Computed values

As measured, Ta2O5 (phase not stated) has a band gap of 4.0 eV (n-type). According to PBE, Ta2O5 in P21/m has a theoretical band gap E_g of 3.0 eV.
At the vdW-DF-C09 level, Ga2BiCl in P-6m2 shows a theoretical band gap E_g of 0.0 eV.
According to HSE06@PBE, In5AlP6 in P-4m2 (external pressure of 3 GPa) has a theoretical band gap E_g of 1.9 eV.
According to PBE+D3, Al4Sb3As in Amm2 (ε_biax = +0.8% in the (001) plane) has a theoretical band gap E_g of 0.4 eV.
At the HSE06@PBE level, Pb3Cd2Se5 in C2/m (ε_biax = +1% in the (001) plane) shows a theoretical band gap E_g of 0.9 eV.
At the r²SCAN0 level, Cs2SiS4 in C2/m shows a theoretical band gap E_g of 4.8 eV.
According to HSEsol, Ti3W3C2N4 in P3m1 (at the lattice parameters of Ti3Cr3C2N4) has a theoretical band gap E_g of 0.0 eV.
Experimentally, S (Fddd) has a band gap of 2.5 eV. According to revPBE+D3, S in P3121 has a theoretical band gap E_g of 1.8 eV.
At the LDA level, PbSi6C4Ge3 in R3m shows a theoretical band gap E_g of 0.0 eV.
At the r2SCAN level, MoSiC2 in P3m1 (external pressure of 4 GPa) shows a theoretical band gap E_g of 0.0 eV.
At the GW (G0W0@LDA) level, HfPtS4 in P2/m (ε_biax = +0.8% in the (100) plane) (remark: doubtful: the step to a band edge, which was taken from another method's bands, may not hold here) shows a theoretical band gap E_g of 1.3 eV.
At the LDA level, GaIn3Sb4 in Amm2 (uniaxially strained by +2.4% along [010]) shows a theoretical band gap E_g of 0.0 eV.
In the lab, Al0.75Ga0.25N (alloy, wurtzite, P63mc) shows a band gap of 5.25 eV (film, 300 K, deep-UV photoluminescence). At the r²SCAN+D3(BJ) level, Al3GaN4 in Pm-3m (external pressure of 12 GPa) shows a theoretical band gap E_g of 2.9 eV.
According to HSE06@PBE, RbLiS2 in P3m1 has a theoretical band gap E_g of 2.2 eV.
At the r2SCAN level, ScBiAl2O6 in P4/mmm shows a theoretical band gap E_g of 2.4 eV.
At the HSE03 level, ZnTlGaO4 in R3m (uniaxially strained by +2% along [11-20]) shows a theoretical band gap E_g of 1.5 eV.
At the HSE06@PBE level, K2PbSnO3 in C2 (remark: doubtful: the step to a band edge, which was taken from another method's bands, may not hold here) shows a theoretical band gap E_g of 1.9 eV.
According to PBE0, ScGe2SbTe5 in P3m1 (-1% uniaxial strain along [11-20]) has a theoretical band gap E_g of 1.2 eV.
At the HSE06@PBE level, Ga2SeS in Pmn21 shows a theoretical band gap E_g of 2.3 eV.
According to RPBE, NiPbS2 in P-3m1 has a theoretical band gap E_g of 0.0 eV.
According to PBEsol, Ni4GeSi3 in P21 (-4.5% (001) biaxial strain, out-of-plane dimension fixed) has a theoretical band gap E_g of 0.0 eV.
According to PBEsol, ScAl7N8 in Cm has a theoretical band gap E_g of 3.9 eV.
At the r2SCAN level, MgZnHf2O6 in R3 (-2.4% (0001) biaxial strain, out-of-plane dimension fixed) shows a theoretical band gap E_g of 5.3 eV.
As measured, CrSBr (Pmmn) has an optical gap of 1.37 eV (20 K, exciton resonance from polarised reflectance). At the PBEsol level, CrSBr in Pmmn shows a theoretical band gap E_g of 0.2 eV.
According to HSEsol, α-cristobalite-like CO2 in P41212 has a theoretical band gap E_g of 8.8 eV.
According to HSE06, Sc3InN4 in C2/m (ε_biax = -1.5% in the (001) plane) has a theoretical band gap E_g of 2.0 eV.
In the lab, CsBe2BO3F2 (R32) at ambient pressure shows an optical gap of 8.23 eV (UV absorption edge). At the PBEsol+D3 level, CsBe2BO3F2 in R32 (external pressure of 5 GPa) shows a theoretical band gap E_g of 6.7 eV.
According to PBEsol, NiAgCu4Al2 in R3m (under uniaxial strain of +1.6% in the [11-20] direction, other dimensions fixed) has a theoretical band gap E_g of 0.0 eV.
In experiments on MgSiO3 (enstatite, Pbca), the band gap is 8.8 eV (300 K, normal-incidence specular reflectance). According to mBJ, akimotoite (MgSiO3) in R-3 has a theoretical band gap E_g of 8.0 eV.
Measurements on Y2Cl3 (C2/m) find an optical gap of 1.14 eV (at room temperature, from optical reflectance, on a pressed powder). According to HSE06@PBE, Y2Cl3 in C2/m (ε_biax = +1.2% in the (001) plane) has a theoretical band gap E_g of 1.2 eV.
In the lab, Pb0.5Sr0.5TiO3 (alloy) shows an optical gap of 3.55 eV (film). At the WC level, SrPbTi2O6 in P4/mmm shows a theoretical band gap E_g of 1.9 eV.
According to LDA, Mo3WSe8 in Imm2 (ε_biax = +2.4% in the (010) plane) has a theoretical band gap E_g of 0.7 eV.